First-principles data

PET-MAD-S 1.6 (machine-learned potential) run on B2 MgSc [Pm-3m] finished: arithmetic mean of the Voigt and Reuss shear moduli = 32.03 GPa, E_Hill = 79.68 GPa, elastic stiffness coefficient c11 = 69.63 GPa, elastic stiffness coefficient c12 = 42.94 GPa, elastic stiffness coefficient c44 = 56.76 GPa, VRH Poisson's ratio = 0.244
r2SCAN meta-GGA run on ScGaN2 [R-3m], on the lattice of ScInN2 finished: electron band mass = 0.58 m₀
DFT (PBEsol) run on NbAs [I41md] finished: arithmetic mean of the Voigt and Reuss shear moduli = 90.06 GPa, E_Hill = 231.1 GPa, elastic stiffness coefficient c11 = 290.7 GPa, elastic stiffness coefficient c12 = 160.1 GPa, elastic stiffness coefficient c13 = 115.3 GPa, elastic stiffness coefficient c33 = 249.3 GPa
DFT-LDA run on Au2AgSn3 [R-3c] finished: density of states within about 0.4 eV of the Fermi energy = 0.363 states/eV per atom
DFT (PBE) run on NiCuAl2 [P4/mmm], under biaxial strain of +1% in the (001) plane finished: unit-cell parameter a = 2.957 Å, lattice parameter c = 5.841 Å, density = 5.730 g/cm^3, average distance from each atom to its closest neighbor = 2.532 Å, shortest center-to-vertex distance in the Ni coordination polyhedron = 2.514 Å, distance from Ni to its farthest first-shell neighbor = 2.514 Å
DFT (PBE) run on TiVO4, sheet, +1.5% uniaxial strain in its plane, at right angles to a shortest lattice vector, other dimensions held finished: computed band gap Eg = 0.0 eV
DFT (PBEsol) run on HfSi3C2Ge2 [Cm] finished: E_form = 0.0 eV/atom
DFT (PBEsol) run on SiC [P63/mmc] (remark: doubtful: it includes the strain energy of another functional's geometry) finished: relative total energy (P63mc phase taken as zero) = 707.4 meV atom⁻¹
rev-vdW-DF2 run on SnGeSeTe [Pmn21], under biaxial strain of -1.5% in the (010) plane finished: unit-cell parameter a = 4.139 Å, b-axis lattice constant = 11.92 Å, lattice parameter c = 4.404 Å, density = 6.080 g/cm^3, average distance from each atom to its closest neighbor = 2.764 Å, shortest center-to-vertex distance in the Sn coordination polyhedron = 2.759 Å
PET-OMat-S (machine-learned potential) run on ordered In0.5Ga1.5O3 [Cm], +2.4% axial strain along [001] at fixed cross-section finished: energy relative to the unstrained structure = 5.665 meV atom⁻¹, σ_uniaxial (tensile > 0) = 6.221 GPa
SevenNet-l3i5 (machine-learned potential) run on MnFeCoNi [Pmmm] (remark: doubtful: it relaxed to a cell whose proportions differ from the given one's by over 8%; without LO-TO splitting) finished: highest-frequency Γ mode without LO–TO splitting = 271 1/cm
HSE06@PBE run on ordered ZnS0.5Se0.5 [P3m1], under biaxial strain of +4.5% in the (0001) plane finished: computed band gap Eg = 2.4 eV
r2SCAN meta-GGA run on ScGaAl2S6 [R3] finished: density = 3.252 g/cm^3, average distance from each atom to its closest neighbor = 2.402 Å, unit-cell parameter a = 6.184 Å, lattice parameter c = 16.70 Å, average distance from the S site to its 4 nearest neighbors = 2.474 Å
PBE0@PBE run on Ga4HfO8 [C2/m] finished: computed minimum direct band gap = 5.409 eV
vdW-DF-C09 run on CuGaO2 [P4mm] finished: mean atomic volume = 11 Å³/atom [expt.: CuGaO2 (R-3m): volume 11.32 Å³/atom (diffraction)]
r2SCAN meta-GGA run on HfMnZn [Ama2] (remark: doubtful) finished: mean atomic volume = 16 Å³/atom
DFT (PBEsol) run on RuNiSi4 [R-3m] finished: E_form = -0.4 eV/atom
DFT (PBE) run on Nb3Si3C4Ge2 [P3m1], at a pressure of 20 GPa finished: density of states within about 0.4 eV of the Fermi energy = 0.399 states/eV per atom
PET-MAD-S 1.6 (machine-learned potential) run on AuCoAs2 [P-3m1], under biaxial strain of +3% in the (10-10) plane (remark: doubtful: the cell's symmetry or starting geometry may have kept it from a lower structure) finished: energy relative to the unstrained structure = 8.261 meV atom⁻¹
DFT-LDA run on ordered Hg3P0.5Sb0.5 [P-6m2] (remark: doubtful: it relaxed to a cell whose proportions differ from the given one's by over 8%) finished: mean atomic volume = 20 Å³/atom
revPBE run on CoZn [P-6m2], +2.25% biaxial strain in the (0001) plane finished: net spin moment = 0.7 Bohr magnetons per atom
GFN1-xTB (tight binding) run on CrTi2VC4 [C2/m], under biaxial strain of +0.8% in the (100) plane finished: mean atomic volume = 9 Å³/atom
MACE-MPA-0 (machine-learned potential) run on Au3Ag2Cu2Al2 [P3m1] finished: E_form = -0.1 eV/atom
DFT (PBE) run on WS3 [Pm-3m] finished: density = 4.524 g/cm^3, average distance from each atom to its closest neighbor = 2.342 Å, unit-cell parameter a = 4.684 Å, average distance from the S site to its 2 nearest neighbors = 2.342 Å